Simulation summary

HSE06 predicts that ordered MgSn₀.₅Si₀.₅N₂ in Pm (2 + 2 superlattice) has an average volume per atom of 12.2 Å³/atom.

PBEsol predicts that Cd4CoCu3 in P4/mmm has an average DOS within approximately ±0.4 eV of the Fermi level of 0.512 states/eV per atom, a spin polarization near the Fermi level of -36.27 %, a largest local magnetic moment (spin contribution) of 1.104 μB, a MCA energy (positive for easy-axis anisotropy) of 0.023 meV atom⁻¹, a volumetric magnetocrystalline anisotropy K_mc (positive for easy axis, negative for easy plane) of 0.239 MJ/m³ and an orbital magnetic moment of the most magnetic element of 0.139 μB.

r²SCAN+D3(BJ) predicts that a two-dimensional (2D) nanosheet of VSe₂H (two layers, turned 180°, Se over Se) has a valence band maximum below the vacuum level of 5.84 eV.

r2SCAN predicts that MoPt₂Pd₂ in C2/m has a D_calc of 15.44 g cm⁻³, a ⟨d_NN⟩ of 2.722 Å, a unit-cell edge length a of 8.757 Å, a length of lattice vector b of 3.886 Å, a c of 6.181 Å and an angle between the a and c axes of the conventional cell of 134.4 degrees.

PET-MAD-S 1.6 (machine-learned potential) gives Hf₃Te₂Se in R32 an E_form of -0.89 eV/atom.

MACE-MPA-0 (machine-learned potential) gives Ti₄CoCuAl₄ in P4mm (2 + 2 superlattice) an E_form of -0.40 eV/atom.

LAK predicts that Ag2SiTeSe2 in Cmc21 (remark: doubtful) has a hole effective mass m_h* harmonically averaged over directions of 0.633 m0.

r2SCAN predicts that MoWIrPt₅ in Cm (2 + 2 superlattice) has an average volume per atom of 15.2 Å³/atom.

HSE06 predicts that CaCe₃Se₄ in Cmmm has a computed band-gap energy of 0.00 eV.

PBEsol predicts that TaZrInAl in P4mm has an E_form of -0.21 eV/atom.

LDA predicts that Co8N in Fm-3m has a net magnetization of 1.22 μB/atom.

r2SCAN predicts that Hf₂ZrTaW₄Si₄ in Aem2 (2 + 2 superlattice) has an average DOS within approximately ±0.4 eV of the Fermi level of 0.617 states/eV per atom.

mTASK predicts that Al₂SeSBrCl in Pm (1 + 1 superlattice) has a hole effective mass m_h* harmonically averaged over directions of 1.328 m0 and a median of the energy distribution of optical transitions of 9.999 eV.

LDA predicts that MgCdScN in P2/m (1 + 1 superlattice) has an average DOS within approximately ±0.4 eV of the Fermi level of 0.732 states/eV per atom.

HSE06 predicts that monoclinic Cu2GeS3 in Cc has a computed band-gap energy of 1.20 eV. Experiment gives it a band gap of 1.59 eV (exciton photoluminescence).

WC predicts that Nb₄Pt in R3̄m has an average DOS within approximately ±0.4 eV of the Fermi level of 1.040 states/eV per atom.